[PET-OMat-S (machine-learned potential)] MoTi2CN2 (I4mm, tetragonal): bulk modulus = 274 GPa
[PBEsol] rock-salt BaO (Fm-3m, cubic): bulk modulus = 78 GPa; vs observed: bulk modulus 73.97 GPa (rock salt, 296 K, adiabatic, Hill average of single-crystal constants, ultrasonic pulse)
[LDA] NaYSe2 (R-3m): bulk modulus = 46 GPa
[PBEsol] Ba2NH (R-3m), +1% biaxial strain in the (0001) plane: bulk modulus = 35 GPa
[PBEsol] Ru2TiSc (P4/mmm, tetragonal): bulk modulus = 195 GPa
[PBEsol] Ga2Cd2Sr (I4/mmm, tetragonal): bulk modulus = 54 GPa
[PBEsol] Cs3RbH4 (Pm-3m): bulk modulus = 11 GPa
[EAM (force field)] Cu2PtNi (I4/mmm, tetragonal): bulk modulus = 181 GPa
[PBEsol] AuAgS (Cmcm, orthorhombic): bulk modulus = 40 GPa
[PBEsol] ordered In0.5Al0.5N (R3m, rhombohedral), (0001) biaxial strain, ε = +3%: bulk modulus = 135 GPa
[PBEsol] pyrite FeS2, at a pressure of 15 GPa: bulk modulus = 251 GPa; vs observed: FeS2 (pyrite, Pa-3) at ambient pressure: bulk modulus 142.7 GPa (single crystal, 298 K, adiabatic)
[PBEsol] ordered Ga0.5Al0.5N (R3m, rhombohedral), -0.5% axial strain in the [1-100] direction: bulk modulus = 197 GPa
[PBEsol] Al3Sr2BaSi3H3 (R3, rhombohedral): bulk modulus = 54 GPa
[r2SCAN] HfTiCN (P4/mmm, tetragonal): bulk modulus = 269 GPa
[PBEsol] YGaN2 (P3m1), -2.25% biaxial strain in the (11-20) plane: bulk modulus = 137 GPa
[PBEsol] Co2YSi2 (I4/mmm, tetragonal): bulk modulus = 159 GPa
[PET-OMAD-S (machine-learned potential)] NiAs-type SnPt (P6_3/mmc, hexagonal), at a pressure of 4 GPa: bulk modulus = 157 GPa
[PBEsol] ZnTe (F-43m, cubic), (111) biaxial strain, ε = -0.5%: bulk modulus = 54 GPa; vs observed: unstrained ZnTe (cubic ZnS type, F-43m): bulk modulus 51 GPa (mean cation polyhedral modulus, equals crystal's by symmetry)
[PBEsol] Ga3Sr3Si2GeH3 (R3, rhombohedral): bulk modulus = 54 GPa
[PBEsol] beta-SiC, at a pressure of 8 GPa: bulk modulus = 252 GPa; vs observed: SiC (β, F-43m) at ambient pressure: bulk modulus 220 GPa
[vdW-DF2] CdK2Cl4 (I4/mmm, tetragonal): bulk modulus = 22 GPa
[PBEsol] OsO2 (P42/mnm): bulk modulus = 314 GPa
[PBEsol] ordered ZnS0.5Te0.5 (P3m1, trigonal), (0001) biaxial strain, ε = -1%: bulk modulus = 64 GPa
[PET-MAD-S 1.6 (machine-learned potential)] HfTiCAs (P3m1, trigonal): bulk modulus = 147 GPa
[PBEsol] B1 SrS, at a pressure of 2 GPa: bulk modulus = 62 GPa; vs observed: SrS (Fm-3m) at ambient pressure: bulk modulus 58 GPa (powder)
[PBEsol] CuAgIrAl (P3m1, trigonal): bulk modulus = 171 GPa
[r2SCAN] Mo3Ti (P4/mmm, tetragonal): bulk modulus = 230 GPa
[PBEsol] AlTiN2 (P4/mmm, tetragonal): bulk modulus = 274 GPa
[rev-vdW-DF2] graphite (C) (P6_3/mmc, hexagonal), (0001) biaxial strain, ε = +0.5%: bulk modulus = 152 GPa; vs observed: unstrained C (graphite, P63/mmc): bulk modulus 33 GPa (298 K)
[PET-MAD-S 1.6 (machine-learned potential)] B2 AuLu: bulk modulus = 95 GPa
[PET-OMat-S (machine-learned potential)] MoWC (P3m1, trigonal): bulk modulus = 279 GPa
[r2SCAN] Al2CGe (P6_3/mmc, hexagonal): bulk modulus = 130 GPa